Computed values

Task: estimate the SCAN0 result for CsLiSO4 (space group F-43m).
Answer: computed minimum direct band gap 8.090 eV

Task: estimate the DD-r²SCANH result for In4AlP5 (space group I-4, #82).
Answer: computed minimum direct band gap 2.066 eV
In the lab, Al0.2In0.8P (P63mc) shows a band gap of 1.8 eV (nanostructure, 300 K, broad cathodoluminescence peak assigned to the shell).

Q: What does DD-r²SCANH+SOC give for Cd5Se3Te2 (space group Imm2, #44) ((010) biaxial strain, ε∥ = +1.6%, ε⊥ = 0)?
A: The computed minimum direct band gap is 1.357 eV.
As measured, CdSe0.6Te0.4 (hexagonal, P63mc) has a band gap of 1.55 eV (film, optical absorption).

Task: estimate the DFT-r2SCAN result for zincblende BeSe (under biaxial strain of -1.6% in the (110) plane).
Answer: computed minimum direct band gap 5.031 eV
Experiment gives unstrained BeSe (zincblende, F-43m) a smallest direct gap of 5.5 eV (direct gap at zone centre).

Task: estimate the DFT-PBEsol result for cubic perovskite CsHgF3 (under biaxial strain of -3.6% in the (111) plane).
Answer: computed minimum direct band gap 2.589 eV

Task: estimate the DFT-HSE06 result for ScInTeS5 (space group P1, #1).
Answer: computed minimum direct band gap 2.771 eV, modulus of rigidity (Hill average) 9.63 GPa, aggregate Young's modulus Y (VRH) 24.34 GPa, ν_VRH 0.263, longitudinal wave speed cL in a polycrystal 3.079 km s⁻¹ and shear sound speed (polycrystalline) 1.745 km s⁻¹

Task: estimate the DFT-HSE06 result for AgCuCdGeS4 (space group I-4, #82) (in the unit cell of AgCuCdSiS4).
Answer: computed minimum direct band gap 1.614 eV

Task: estimate the M05-2X result for TaGaSeCl4 (space group C2, #5) ([100] axis strained by -3%, remaining dimensions unchanged).
Answer: computed minimum direct band gap 4.817 eV

Task: estimate the PBE0 result for CsCa4As3 (space group P4/mmm, #123).
Answer: computed minimum direct band gap 2.161 eV

Q: What does DFT-r2SCAN give for AlGa3S6 (space group P1, #1)?
A: The computed minimum direct band gap is 2.483 eV.

Q: What does DFT-HSE06 give for W3Te5Se (space group Cm)?
A: The computed minimum direct band gap is 1.480 eV.

Q: What does DD-r²SCANH give for PdTeO3 (space group P21/m)?
A: The computed minimum direct band gap is 2.676 eV.

Q: What does DFT-HSE06 give for La3LuO6 (space group P3m1)?
A: The computed minimum direct band gap is 5.507 eV.

Task: estimate the HSE12s result for rutile PbO2 (under biaxial strain of -2.4% in the (100) plane).
Answer: computed minimum direct band gap 1.323 eV, E_strain 10.10 meV per atom and mean in-plane normal stress in the tension-positive convention -5.073 GPa

Q: What does DD-r²SCANH give for MgCN2 (space group R-3m, #166)?
A: The computed minimum direct band gap is 7.270 eV.

Q: What does DFT (LDA) give for CaSnAs2 (space group I-42d, #122)?
A: The computed minimum direct band gap is 0.789 eV.

Q: What does CAM-B3LYP give for Ag2CO3 (space group P21/m) (at 2.5 GPa)?
A: The computed minimum direct band gap is 6.063 eV.

Task: estimate the r²SCAN+SOC result for AgAu2TeSe3I (space group Cm, #8).
Answer: computed minimum direct band gap 0.858 eV

Task: estimate the PBEsol+D3(BJ) result for Mg3Zn2Se2Te3 (space group R3m).
Answer: computed minimum direct band gap 0.868 eV

Task: estimate the r²SCAN50 result for Pb6S5Se (space group C2/m).
Answer: computed minimum direct band gap 2.641 eV

Task: estimate the HISS result for KGaTe2 (space group I4/mcm, #140).
Answer: computed minimum direct band gap 2.029 eV and directional harmonic mean hole mass ⟨1/mh*⟩⁻¹ 0.561 m_0

Q: What does DFT-HSE06 give for PbZn3S4 (space group P-43m)?
A: The computed minimum direct band gap is 2.587 eV and the directional harmonic mean hole mass ⟨1/mh*⟩⁻¹ is 0.828 m_0.

Task: estimate the HSE06+D3 result for Se2Te (space group C2, #5).
Answer: computed minimum direct band gap 1.853 eV

Q: What does r²SCAN+D3(BJ) give for BeCdSe2 (space group P-4m2, #115)?
A: The computed minimum direct band gap is 2.077 eV.